At the hybrid DFT (HSE06) level, monoclinic InAu<sub>2</sub>Bi (Pm) (remark: doubtful: it relaxed to a cell whose proportions differ from the given one's by over 8%) shows a density of states within about 0.2 eV of the Fermi energy of 0.354 states/eV per atom and a mean Fermi speed of 9.570 10⁵ m/s.
At the WC level, MgAgAs-type ErPtSb shows a net spin moment of 0.91 μB/atom.
According to r²SCAN+SOC, rhombohedral ScAu<sub>2</sub>Ga<sub>4</sub> (R-3m) has a volume of 17.8 Å3/atom.
At the optPBE-vdW level, orthorhombic W<sub>2</sub>Mo<sub>4</sub>RuRh (Pmmm) shows a density of states within about 0.2 eV of the Fermi energy of 1.198 states/eV per atom.
According to OFR2, hexagonal Ni<sub>6</sub>InSb (P-6m2) (cell parameters taken from Pd<sub>6</sub>InSb) has a density of states within about 0.2 eV of the Fermi energy of 1.285 states/eV per atom.
According to DFT (PBEsol), beta-Si<sub>3</sub>N<sub>4</sub> (shear strain of +1.12% between the [0001] and [1-100] directions) (remark: without LO-TO splitting) has a highest Γ-point phonon frequency of 1040 cm^-1. Measurements on unstrained Si3N4 (P63/m) find a highest zone-centre phonon of 1047 cm⁻¹ (Raman).
According to GW (G₀W₀@r²SCAN), cubic CaF<sub>2</sub> (Fm-3m) (-2.25% uniaxial strain parallel to [111]) has a calculated energy band gap of 10.87 eV. In the lab, unstrained CaF2 (Fm-3m) shows a band gap of 12.0 eV.
According to PET-OMAD-S (machine-learned potential), ScNbW4 (F-43m) (remark: without LO-TO splitting) has a highest Γ-point phonon frequency of 280 cm^-1.
At the hybrid DFT (HSE06) level, rhombohedral Fe<sub>3</sub>Zn (R-3m) shows a density of states within about 0.4 eV of the Fermi energy of 0.416 states/eV per atom, a spin polarization near the Fermi level of -48.14 % and a maximum local spin moment of 3.073 Bohr magnetons.
According to hybrid DFT (HSE06), rhombohedral CdTlP<sub>3</sub>O<sub>6</sub> (R3) has a calculated minimum direct band gap of 4.706 eV.
According to AM05, tetragonal HgInAt<sub>4</sub> (I-4) has a density of states within about 0.2 eV of the Fermi energy of 0.497 states/eV per atom.
According to DFT (r2SCAN), tetragonal Zn<sub>2</sub>GeSiAs<sub>4</sub> (I-42m) has a cell parameter a of 5.564 Å, a c lattice constant of 11.35 Å, a ρ<sub>calc</sub> of 5.019 g/cm^3 and a mean NN distance of 2.407 Å.
According to r²SCAN+SOC, rhombohedral Ga<sub>7</sub>P<sub>3</sub>As<sub>3</sub>Sb (R3m) (remark: doubtful: it includes the strain energy of another functional's geometry) has a ΔE<sub>f</sub> of -0.42 eV/atom.
According to DFT (r2SCAN), tetragonal Li<sub>2</sub>InGaSe<sub>4</sub> (I-4) (at a pressure of 6 GPa) has a static dielectric constant ε<sub>0</sub> of 7.9.
According to PBEsol0, SrMgSe2 (R-3m) (+1% biaxial strain in the (0001) plane) has a calculated energy band gap of 3.60 eV.
According to HSE03, L12 TiRh<sub>3</sub> (-1.5% uniaxial strain parallel to [111]) has a density of states within about 0.2 eV of the Fermi energy of 0.646 states/eV per atom, a mean Fermi speed of 5.293 10⁵ m/s, a total energy per atom referenced to zero strain of 4.460 meV atom⁻¹ and a longitudinal stress in uniaxial tension (+) or compression (−) of -7.020 GPa.
According to SCAN, trigonal B<sub>4</sub>P<sub>3</sub>Sb (P3m1) (remark: doubtful: it includes the strain energy of another functional's geometry) has a ΔE<sub>f</sub> of -0.13 eV/atom.
At the hybrid DFT (HSE06) level, trigonal RbLiSnCl<sub>6</sub> (P312) (-0.8% isotropic strain within the (0001) plane) (remark: without LO-TO splitting) shows a highest Γ-point phonon frequency of 323 cm^-1.
According to r²SCAN+SOC, tetragonal AcSBr (P4/nmm) (-1.2% uniaxial strain parallel to [001]) has a calculated minimum direct band gap of 3.898 eV.
At the PET-MAD-S 1.6 (machine-learned potential) level, rhombohedral In<sub>2</sub>Ga<sub>3</sub>NAs<sub>4</sub> (R3m) shows an arithmetic mean of the Voigt and Reuss shear moduli of 37.26 GPa, an isotropic Young's modulus in the Voigt–Reuss–Hill (VRH) scheme of 94.64 GPa, an elastic constant C<sub>11</sub> of 122.9 GPa, an elastic constant C<sub>12</sub> of 41.77 GPa, an elastic constant C<sub>13</sub> of 35.37 GPa and an elastic constant C<sub>33</sub> of 147.5 GPa.
According to DFT (r2SCAN), orthorhombic TaPt (Cmcm) (+1.5% isotropic strain within the (010) plane) has a cell parameter a of 2.844 Å, a b lattice parameter of 10.24 Å, a c lattice constant of 4.640 Å, a ρ<sub>calc</sub> of 18.48 g/cm^3, a mean NN distance of 2.685 Å and a shortest center-to-vertex distance in the Ta coordination polyhedron of 2.685 Å.
At the DFT-LDA level, orthorhombic InAl<sub>2</sub>PAs<sub>2</sub> (Immm) (remark: without LO-TO splitting) shows a highest Γ-point phonon frequency of 290 cm^-1.
According to rVV10, AuGaTe2 (P1) (-1% biaxial strain in the (001) plane) (remark: doubtful: the gap is so narrow that the bands may be crossed or inverted) has a calculated minimum direct band gap of 0.500 eV.
At the DFT-LDA level, orthorhombic YScO<sub>3</sub> (Imma) shows a volume of 12.0 Å3/atom.
At the DFT (r2SCAN) level, cubic ordered Mg<sub>0.75</sub>Cd<sub>0.25</sub>S (P-43m) (-0.75% uniaxial strain parallel to [001]) shows a lowest q = 0 optical phonon frequency ν<sub>opt</sub> (minus sign if imaginary) of 82.52 cm^-1, an orientation-averaged phonon thermal conductivity at room temperature of 12.43 W m-1 K-1, a lattice thermal conductivity κ<sub>⊥</sub> (normal to c) at room temperature of 12.44 W m-1 K-1, a lattice thermal conductivity κ<sub>L</sub> along c at room temperature of 12.43 W m-1 K-1 and a directionally averaged lattice thermal conductivity at room temperature without isotope scattering of 12.87 W m-1 K-1.
According to DFT (PBEsol), RbHI2 (I4/mcm) (remark: doubtful) has an electron effective mass of 0.29 m_0.
According to DFT (PBEsol), zinc-blende HgTe has a cell parameter a of 6.518 Å, a ρ<sub>calc</sub> of 7.874 g/cm^3, a mean NN distance of 2.822 Å and an average bond length from Te to its 4 closest atoms of 2.822 Å. When HgTe (F-43m) is measured, a = 6.46 Å (coloradoite, cubic) and the density is 8.17 g/cm³.
At the DFT-LDA level, trigonal NiCuSb<sub>2</sub> (P-3m1) shows a volume of 17.4 Å3/atom. As measured, it has a volume of 18.26 Å³/atom (diffraction).
According to DFT (PBEsol), cubic MgHfPtPd (F-43m) has a ΔE<sub>f</sub> of -0.86 eV/atom.
According to WC, TiV5 (P2/m) has a volume of 13.6 Å3/atom.
According to B1WC, rhombohedral AsAt<sub>3</sub> (R-3) (at a pressure of 1.5 GPa) has a calculated minimum direct band gap of 2.255 eV.
At the DFT (r2SCAN) level, trigonal SnCdZnO<sub>3</sub> (P-3m1) shows a ρ<sub>calc</sub> of 7.414 g/cm^3, a mean NN distance of 2.295 Å, a cell parameter a of 3.269 Å, a c lattice constant of 16.67 Å and an average of the 6 shortest interatomic distances from the Sn site of 2.509 Å.